DFT results

With GLLB-SC, we obtain for orthorhombic InAl2N3 [Cmc21, No. 36] (ε_biax = +2% in the (001) plane, all other strains zero) a hole mass (harmonic mean over directions) of 0.725 m_e.

With rev-vdW-DF2, we obtain for an isolated sheet of Sn2Ge2S3Te a lattice constant a of 3.943 Å, a lattice constant b of 4.697 Å, a mean distance to the nearest neighbour of 2.563 Å and a height between the outermost atoms of 8.022 Å.

Calculations on monoclinic WMo2Pt6 [C2/m, No. 12] (-2.4% strain applied along the [001] axis) with EAM (force field) yield a volume of 15.5 Å³ per atom.

Calculations on monoclinic SrLa2SnO6 [P21/c, No. 14] (P = 1.5 GPa) with DFT-PBEsol yield an electron effective mass of 0.51 electron masses.

Calculations on monoclinic Rb2TeO3 (rubidium tellurite) [C2/m, No. 12] (-1% biaxial strain parallel to (010)) with DFT-PBEsol yield a volume of 22.8 Å³ per atom. In experiments on unstrained Rb2TeO3 (C2/m), the volume is 22.73 Å³/atom (diffraction).

With vdW-DF2, we obtain for tetragonal La2CoO4 [I4/mmm, No. 139] a density of states within about 0.2 eV of the Fermi level of 0.371 states/eV per atom, a spin polarisation near the Fermi level of -66.22 % and a largest spin moment on one atom of 1.491 μB. As measured, La2CoO4 (Cmce) has an ordered moment of 2.9 μB (for Co).

Calculations on monoclinic nickel diphosphide (ε_biax = +1.6% in the (100) plane, all other strains zero) with DFT (LDA) (remark: doubtful: the k-points may have missed a band edge, or a crossing of bands) yield a calculated smallest direct gap of 0.435 eV. As measured, unstrained NiP2 (monoclinic, C2/c) has a band gap of 0.5 eV (polycrystal, thermal gap, extrapolated to 0 K, resistivity versus temperature).

Calculations on an isolated sheet of ZrSnSe3Te (in-plane strain: +1.5%, biaxial) with r2SCAN+rVV10+SOC yield a density of states within about 0.2 eV of the Fermi level of 0.180 states/eV per atom, an energy relative to the unstrained cell of 4.478 meV/atom and a mean in-plane stress, positive in tension of 1.060 N/m.

With DFT-PBE, we obtain for trigonal In2AlN3 [P3m1, No. 156] (-1% biaxial strain parallel to (0001)) (remark: doubtful: the gap is so narrow that the bands may be inverted) a hole mass (harmonic mean over directions) of 0.193 m_e.

Calculations on cubic NbAs (niobium monoarsenide) [Fm-3m, No. 225] with DFT-PBE yield a density of states within about 0.2 eV of the Fermi level of 0.926 states/eV per atom.

Calculations on monoclinic Pt4Zn3Ge3 [P2/m, No. 10] with DFT (LDA) (remark: doubtful: it includes the strain energy of another functional's geometry) yield a formation energy of -0.36 eV per atom.

Calculations on rorisite (CaFCl) (ε_biax = +3.6% in the (100) plane, all other strains zero) with revPBE yield a calculated smallest direct gap of 5.749 eV.

With MACE-MPA-0 (machine-learned potential), we obtain for tetragonal SbO2 (antimony dioxide) [P42/mnm, No. 136] a formation energy of -1.40 eV per atom. Measurements on Sb2O4 (cervantite, Pna21) find a formation enthalpy of -907.5 kJ/mol (298.15 K).

With DFT-PBE, we obtain for cubic AsTe [F-43m, No. 216] a calculated band gap of 0.00 eV.

Calculations on orthorhombic Pb2OFCl [Cmme, No. 67] with SevenNet-l3i5 (machine-learned potential) yield a volume of 22.1 Å³ per atom. Experiment gives it a volume of 20.61 Å³/atom (diffraction).

Calculations on rhombohedral HfMoC2 [R-3m, No. 166] with DFT-PBEsol yield a density of states within about 0.2 eV of the Fermi level of 0.310 states/eV per atom and a mean Fermi velocity of 5.219 10⁵ m/s.

With DFT-r2SCAN, we obtain for trigonal InGa2SbBi2 [P3m1, No. 156] a lattice constant a of 4.544 Å, a lattice constant c of 11.12 Å, a density of 6.633 g/cm³, a mean distance to the nearest neighbour of 2.733 Å, a shortest distance from Bi to its first shell of neighbours of 2.749 Å and a longest distance from Bi to its first shell of neighbours of 2.919 Å.

Calculations on monoclinic Lu2GaAlS5O [Cm, No. 8] (at the lattice parameters of In2GaAlS5O) with DFT-r2SCAN yield a calculated band gap of 1.60 eV.

Calculations on tetragonal Ni4MnC2P [I4/mcm, No. 140] with DFT-PBE yield a formation energy of 0.11 eV per atom.

With DFT-HSE06, we obtain for an isolated sheet of VSe2 (vanadium(IV) selenide) (in-plane strain: +0.5%, biaxial) (remark: not the ground state; doubtful) a magnetic moment of 0.33 μB per atom.

With DFT-r2SCAN, we obtain for tetragonal SrPbTi2O6 [P4/mmm, No. 123] a lattice constant a of 3.920 Å, a lattice constant c of 7.847 Å, a density of 6.701 g/cm³, a mean distance to the nearest neighbour of 2.118 Å, a shortest distance from Sr to its first shell of neighbours of 2.746 Å and a longest distance from Sr to its first shell of neighbours of 2.772 Å.

Calculations on alpha-cristobalite germanium(IV) oxide (+2.4% biaxial strain parallel to (001)) with PET-OMat-S (machine-learned potential) yield an energy relative to the unstrained cell of 2.644 meV/atom and a mean in-plane stress, positive in tension of 1.075 GPa.

With DFT-PBEsol, we obtain for orthorhombic SnGe9 [Imm2, No. 44] (P = 6 GPa) (remark: doubtful: the gap is so narrow that the bands may be crossed or inverted) a calculated band gap of 0.09 eV. Experimentally, Ge0.9Sn0.1 (alloy, Fd-3m) has a smallest direct gap of 0.53 eV (film, 59 nm, 82 K, photovoltage spectroscopy).

Calculations on tetragonal TlLi3H8N4 [I-4, No. 82] with DFT-PBEsol yield a volume of 10.3 Å³ per atom.

With PET-OMAD-S (machine-learned potential), we obtain for cubic barium metatitanate [Pm-3m, No. 221] (-3.6% strain applied along the [111] axis) a volume of 12.3 Å³ per atom. In the lab, unstrained BaTiO3 (Pm-3m) shows a volume of 12.89 Å³/atom (diffraction).

With DFT (LDA), we obtain for rock-salt yttrium monobismuthide (remark: without LO-TO splitting) a highest zone-center phonon of 152 cm⁻¹.

Calculations on Ta2Si3C5 [I-4m2] with DFT-PBE yield a calculated band gap of 0.00 eV.

Calculations on cubic AlP (aluminum monophosphide) [F-43m, No. 216] (at the lattice parameters of AlAs) with GW (G0W0@PBE) yield a calculated smallest direct gap of 3.130 eV. Measurements on unstrained AlP (F-43m) find a smallest direct gap of 3.62 eV (experimental value from Madelung's handbook).

Calculations on GaAl2As3 [P3m1] (-1.6% uniaxial strain along [1-100]) with DFT-PBEsol yield a hole mass (harmonic mean over directions) of 0.168 m_e, an energy relative to the unstrained cell of 2.024 meV/atom and a uniaxial stress, positive in tension of -1.723 GPa.

With DFT (LDA), we obtain for trigonal Ga4TeSeS2 [P3m1, No. 156] an elastic constant C33 of 39.78 GPa, an elastic constant C44 of 12.29 GPa and a Poisson's ratio (Hill average) of 0.251.

Calculations on orthorhombic Ni8Ge3Si [Pmm2, No. 25] with WC yield a density of states within about 0.4 eV of the Fermi level of 0.561 states/eV per atom.

Calculations on TaMn3Zn4 [Cmmm] (+1.5% biaxial strain in the (100) plane, other dimensions held) with DFT-PBEsol yield a density of states within about 0.2 eV of the Fermi level of 0.650 states/eV per atom, a spin polarisation near the Fermi level of -17.54 %, a largest spin moment on one atom of 2.938 μB, an energy relative to the unstrained cell of 4.707 meV/atom and a mean in-plane stress, positive in tension of 3.974 GPa.